DFT results

Cs$_{2}$SeBr$_{6}$ (Fm$\bar{3}$m, #225), -2.4% axial strain in the [111] direction
functional: DFT (PBEsol)
low-frequency dielectric constant: 8.2

LiNbO3-type MgTiO$_{3}$ (R3c, #161)
functional: DFT (PBE)
low-frequency dielectric constant: 23.1
experimental value: MgTiO3 (R-3): static permittivity = 17 (ceramic, at 1 MHz)

B$_{4}$P$_{3}$N (P$\bar{4}$3m, #215)
functional: DFT (PBE)
remark: doubtful
low-frequency dielectric constant: 9.6

wurtzite GaN (P63mc), +1% uniaxial strain along [1-100]
functional: DFT (PBE)
low-frequency dielectric constant: 11.0
experimental value: unstrained GaN (2H, P63mc): static permittivity = 9.9 (300 K)

Ti$_{2}$N$_{2}$ClBr (Pmm2, #25)
functional: PBE+D3(BJ)
remark: doubtful
low-frequency dielectric constant: 83.0

Li2ZrF6 (P-31m), -1% biaxial strain in the (0001) plane
functional: DFT (PBEsol)
low-frequency dielectric constant: 9.5

Si2N2O (Cmc21), +2% uniaxial strain along [001], other dimensions held
functional: DFT (PBEsol)
low-frequency dielectric constant: 6.3
experimental value: unstrained Si2N2O (Cmc21): static permittivity = 6.17 (dielectric measurement at 1 MHz)

orthorhombic ZnGeN2 (Pna21)
functional: DFT (PBE)
low-frequency dielectric constant: 11.1

alpha-NaH$_{2}$N (Fddd, #70), +3% axial strain in the [001] direction
functional: DFT (PBEsol)
low-frequency dielectric constant: 5.4

magnesium zinc telluride (MgZnTe$_{2}$) (P3m1, #156)
functional: DFT (PBEsol)
remark: doubtful
low-frequency dielectric constant: 9.7

MgCd2ZnS4 (P3m1), -1.2% uniaxial strain along [11-20]
functional: DFT (PBEsol)
low-frequency dielectric constant: 8.7

KAsCO (R3m, #160)
functional: DFT (PBEsol)
low-frequency dielectric constant: 7.5

calcite-type CdCO$_{3}$, biaxially strained by +3% in the (0001) plane
functional: DFT (PBEsol)
low-frequency dielectric constant: 10.4

aluminum scandium nitride (Al$_{2}$ScN$_{3}$) (P3m1, #156), in the Al$_{2}$GaN$_{3}$ lattice
functional: DFT (PBEsol)
low-frequency dielectric constant: 10.0

AlOI (Pmmn)
functional: PBE+D3(BJ)
low-frequency dielectric constant: 11.9

indium gallium aluminum nitride (InGaAlN$_{3}$) (P3m1, #156)
functional: DFT (PBE)
remark: doubtful
low-frequency dielectric constant: 12.1